Simulation summary

Calculations on monoclinic C<sub>12</sub>H<sub>12</sub>S<sub>4</sub> (P2<sub>1</sub>/c, #14) (at 3 GPa) with TASK yield an electron band mass of 5.38 m_0.
With DFT (r2SCAN), we obtain for orthorhombic NiAl<sub>3</sub> (Pmmm, #47) (+1.6% biaxial strain in the (001) plane) (remark: doubtful) a strain-induced change in total energy of 2.640 meV per atom.
Calculations on tetragonal La<sub>2</sub>AlO<sub>2</sub> (I4/mmm, #139) with MACE-MPA-0 (machine-learned potential) yield an elastic stiffness constant C<sub>11</sub> of 117.4 GPa, an elastic stiffness constant C<sub>12</sub> of 22.19 GPa, an elastic stiffness constant C<sub>13</sub> of 33.99 GPa, an elastic stiffness constant C<sub>33</sub> of 87.65 GPa and an elastic stiffness constant C<sub>44</sub> of -1.32 GPa.
With DFT (LDA), we obtain for orthorhombic InGaSSe (Pmn2<sub>1</sub>, #31) (+2% biaxial strain in the (001) plane) a calculated band gap E<sub>g</sub> of 1.2 eV.
With vdW-DF-C09, we obtain for rhombohedral Sn<sub>2</sub>GeSe<sub>6</sub> (R-3, #148) a formation energy from the elements of -0.3 eV atom⁻¹.
In the lab, Rh2USi2 (I4/mmm) shows a volume of 16.08 Å³/atom (diffraction). With hybrid DFT (HSE06), we obtain for Rh2USi2 (Fmmm) a cell volume per atom of 16 A^3/atom.
With vdW-DF2, we obtain for rhombohedral Cu<sub>2</sub>CrCl<sub>6</sub> (R3, #146) a calculated band gap E<sub>g</sub> of 0.0 eV.
With MGGAC, we obtain for tetragonal Pb<sub>2</sub>CuFeO<sub>3</sub>S (P4/nmm, #129) a calculated band gap E<sub>g</sub> of 0.0 eV.
With TASK, we obtain for triclinic PdS<sub>2</sub>Br<sub>6</sub> (P-1, #2) (at 4 GPa) an electron band mass of 0.54 m_0.
Calculations on triclinic MgAgInSe<sub>2</sub>S (P1, #1) (P1 order with 56% unlike pairs) with MACE-MPA-0 (machine-learned potential) yield a Hill shear modulus of 13.34 GPa, a Young's modulus (Voigt–Reuss–Hill average) of 36.32 GPa, a max. Γ phonon freq. (computed cell) of 327.5 cm^-1, a total energy with respect to the Cm-ordered phase of -12.63 meV per atom, a VRH Poisson's ratio of 0.362 and a polycrystalline longitudinal sound velocity of 3.717 km/s.
Experiment gives unstrained BiFeO3 (R3c) an ordered moment of 3.8 μB (for Fe, approximate). Calculations on rhombohedral BiFeO<sub>3</sub> (R3c, #161) (+5.4% shear strain between [0001] and [11-20]) with DFT (PBEsol) yield a maximum local spin moment of 3.508 μB, a strain-induced change in total energy of 4.000 meV per atom and a tangential stress of 1.957 GPa.
With PET-OMat-S (machine-learned potential), we obtain for V2RhPt (P4/mmm) (remark: without LO-TO splitting) a maximum zone-center phonon frequency (no LO-TO splitting) of 292 cm^-1.
With DSH, we obtain for tetragonal La<sub>2</sub>Bi<sub>2</sub>O<sub>4</sub>I<sub>3</sub>Br (I4mm, #107) a calculated band gap E<sub>g</sub> of 3.2 eV.
Calculations on CdZrF6 (Cmme) with HLE16 yield a hole effective mass m<sub>h</sub>* harmonically averaged over directions of 3.442 m_0.
Calculations on tetragonal Zr<sub>3</sub>Pd<sub>5</sub> (P4/mmm, #123) with DFT (r2SCAN) yield a cell volume per atom of 18 A^3/atom.
With PET-OMat-S (machine-learned potential), we obtain for orthorhombic SrCaAu<sub>2</sub>In<sub>8</sub> (Pmm2, #25) a cell volume per atom of 27 A^3/atom.
Calculations on In3Lu4Ga (P4/mmm) with PET-OMAD-S (machine-learned potential) yield a Hill shear modulus of 31.29 GPa, a Young's modulus (Voigt–Reuss–Hill average) of 81.19 GPa, an elastic stiffness constant C<sub>11</sub> of 97.72 GPa, an elastic stiffness constant C<sub>12</sub> of 38.01 GPa, an elastic stiffness constant C<sub>13</sub> of 59.58 GPa and an elastic stiffness constant C<sub>33</sub> of 95.17 GPa.
Calculations on rhombohedral Lu<sub>8</sub>O<sub>8</sub>H<sub>7</sub>F (R3m, #160) (at 10 GPa) with r2SCAN+SOC yield a cell volume per atom of 11 A^3/atom.
Calculations on monoclinic Pd<sub>2</sub>Cu<sub>2</sub>Sn (C2/m, #12) (+1% biaxial strain in the (001) plane) with DFT (r2SCAN) yield an a-axis lattice constant of 8.261 angstrom, a b-axis lattice constant of 4.069 angstrom, a length of lattice vector c of 5.862 angstrom, a ρ of 10.27 g/cm³, a mean nearest-neighbour (NN) spacing of 2.620 angstrom and a smallest first-neighbour distance of palladium of 2.688 angstrom.
Calculations on monoclinic RbKCu<sub>4</sub>Cl<sub>4</sub>I<sub>2</sub> (Pm, #6) with hybrid DFT (HSE06) yield a calculated band gap E<sub>g</sub> of 3.5 eV.
With DFT (LDA), we obtain for MnCo7 (Fm-3m) (remark: doubtful) a cell volume per atom of 10 A^3/atom.
Calculations on trigonal Ga<sub>3</sub>NP<sub>2</sub> (P3m1, #156) with DFT (r2SCAN) yield a formation energy from the elements of -0.3 eV atom⁻¹.
With DFT (r2SCAN), we obtain for hexagonal B<sub>2</sub>Br<sub>3</sub>I<sub>3</sub> (P-6, #174) (at 1 GPa) a calculated band gap E<sub>g</sub> of 3.0 eV.
Calculations on MoTe2F (R-3m) (on the lattice of CrTe2F) with PBEsol+DMFT yield a max. long-lived d moment (PM state) of 0.840 μB, an instantaneous d-shell moment (maximum over sites) of 1.984 μB and a mass enhancement m*/m of 1.813.